First-principles data

r²SCAN predicts that TiFeCo2 (space group P4/mmm, no. 123) has an electric field gradient V_zz at Co of -1.05 ×10²¹ V/m², an asymmetry parameter η of the Co EFG tensor of 0.00, a magnitude of the Co quadrupole coupling constant of 10.7 MHz and a highest Co NQR frequency of 2.29 MHz. r²SCAN predicts that ErPtIn (space group P-62m, no. 189) has a per-atom electron population of the occupied Er(5d) states of 2.1, an occupied Er 5d band centre relative to E_F of -2.69 eV, a per-atom electron population of the occupied Pt(5d) states of 9.0, an occupied Pt 5d band centre relative to E_F of -3.45 eV, a per-atom electron population of the occupied In(5s) states of 1.1 and an occupied In 5s band centre relative to E_F of -6.06 eV. r²SCAN predicts that CaRhGa2 (space group Cmcm, no. 63) has a DOS at E_F of 0.48 per eV per atom. r²SCAN+rVV10 predicts that VTe3 (space group P2_1/c, no. 14) has an average electron effective mass of 4.30 m_e. r²SCAN gives ScP (space group P6_3/mmc, no. 194) a formation enthalpy of -1.64 eV per atom. In the lab, ScP (Fm-3m) shows a formation enthalpy of -343 kJ/mol, or -1.78 eV/atom (298 K, Knudsen effusion at 1767-2209 K). r²SCAN shifted to the HSE06 gap predicts that double perovskite Sr2LuReO6 has a calculated onset energy in excess of the band gap E_g of 0.06 eV, a photon energy at which the direct absorption coefficient reaches 10 μm⁻¹ of 1.63 eV, a direct contribution to the absorption coefficient at 589 nm of 0.47 per μm and an ideal solar conversion efficiency of a 0.5 micron thick PV cell without phonon-assisted absorption of 27.5 %. r²SCAN gives Fe5Co3 (space group Im-3m, no. 229) a wavelength of the reflectance dip of 530 nm and a reflectivity at the bottom of the spectral dip of 50 %. r²SCAN gives La3Y2Ir2 (space group C2/m, no. 12) a PDOS(E_F) of lanthanum 5d orbitals per eV per atom of La of 0.87, a PDOS(E_F) of lanthanum 4f orbitals per eV per atom of La of 0.094, a PDOS(E_F) of yttrium 4d orbitals per eV per atom of Y of 0.82 and a PDOS(E_F) of iridium 5d orbitals per eV per atom of Ir of 0.17. r²SCAN predicts that YPdPb (space group P-62m, no. 189) has a per-atom electron population of the occupied Pb(6p) states of 2.8 and an occupied Pb 6p band centre relative to E_F of -2.78 eV. r²SCAN gives CaZnTi2O6 (space group C2/c, no. 15) an average Bader volume of Ca of 12.3 Å^3, an average Bader volume of Zn of 11.6 Å^3, an average Bader volume of Ti of 7.8 Å^3 and an average Bader volume of O of 16.2 Å^3. r²SCAN gives YIrP (space group I4_1md, no. 109) a plasma frequency of 3.85 eV, a root-mean-square Fermi velocity of 4.87 ×10⁵ m/s, a λ × ρ_0 of 16.6 ×10⁻¹⁶ Ω m², a minimum plasma frequency of 3.03 eV, an ω_p,max of 4.20 eV and a resistivity–mean free path product along the best axis of 13.8 ×10⁻¹⁶ Ω m². r²SCAN + spin-orbit coupling predicts that Na2CdGe2Se6 (space group Cc) has a valence-band spin-splitting energy of 4 meV, a k-linear spin-splitting coefficient of the valence band of 0.11 eV Å and a conduction-band spin splitting Δ_c of 10 meV.